Calculated properties

DFT-r2SCAN gives Al₃AsSb₂ in P3m1 (remark: doubtful: two programs disagree under PBEsol) a basal-plane (⊥ c) lattice thermal conductivity at room temperature of 41.25 W m-1 K-1.

DFT-PBEsol gives BaFCl in P-6m2 (remark: doubtful: two programs disagree under PBEsol) a basal-plane (⊥ c) lattice thermal conductivity at room temperature of 1.675 W m-1 K-1.

DFT-PBEsol predicts that Ag₂AlBSe₄ in I4̄ (remark: doubtful) has a basal-plane (⊥ c) lattice thermal conductivity at room temperature of 0.921 W m-1 K-1.

DFT-r2SCAN gives the strontium indium phosphide SrIn₂P₂ in P6₃/mmc (remark: doubtful) a basal-plane (⊥ c) lattice thermal conductivity at room temperature of 8.501 W m-1 K-1.

DFT-PBEsol predicts that AgCuHgSnSe₄ in I4̄ (remark: doubtful) has a basal-plane (⊥ c) lattice thermal conductivity at room temperature of 1.318 W m-1 K-1.

DFT-r2SCAN predicts that the cadmium mercury telluride Cd₅HgTe₆ in P31m (remark: doubtful) has a basal-plane (⊥ c) lattice thermal conductivity at room temperature of 1.790 W m-1 K-1.

DFT-PBEsol predicts that SnPbTe2 in R-3m (remark: doubtful) has a basal-plane (⊥ c) lattice thermal conductivity at room temperature of 1.860 W m-1 K-1. When Pb0.5Sn0.5Te (alloy, Fm-3m) is measured, the thermal conductivity is 0.77 W/(m K) (295 K, less the electrons' part).

DFT-r2SCAN predicts that SnGeSi4 in I-4m2 (+3.6% shear strain between [110] and [001]) (remark: doubtful: the differences between the cells may be largely numerical noise or rounding) has a basal-plane (⊥ c) lattice thermal conductivity at room temperature of 46.73 W m-1 K-1.

DFT-r2SCAN predicts that CuAu-ordered In₀.₅Ga₀.₅P in P4̄m2 has a basal-plane (⊥ c) lattice thermal conductivity at room temperature of 65.85 W m-1 K-1 and a c-axis phonon thermal conductivity κph at room temperature of 56.89 W m-1 K-1.

DFT-r2SCAN gives GaBN₂ in P4̄m2 a basal-plane (⊥ c) lattice thermal conductivity at room temperature of 85.80 W m-1 K-1 and a κl,avg (300 K, no isotope scattering) of 87.82 W m-1 K-1.

DFT-PBEsol predicts that Mg2SSe in R-3m (remark: doubtful: two programs disagree under PBEsol) has a basal-plane (⊥ c) lattice thermal conductivity at room temperature of 5.401 W m-1 K-1.

rVV10 gives HfSnSe4 in P-3m1 (1 + 1 superlattice) a basal-plane (⊥ c) lattice thermal conductivity at room temperature of 6.862 W m-1 K-1.

DFT-PBEsol predicts that the scandium gallium aluminum nitride Sc₂GaAl₂N₅ in R3̄m (remark: doubtful) has a basal-plane (⊥ c) lattice thermal conductivity at room temperature of 11.96 W m-1 K-1.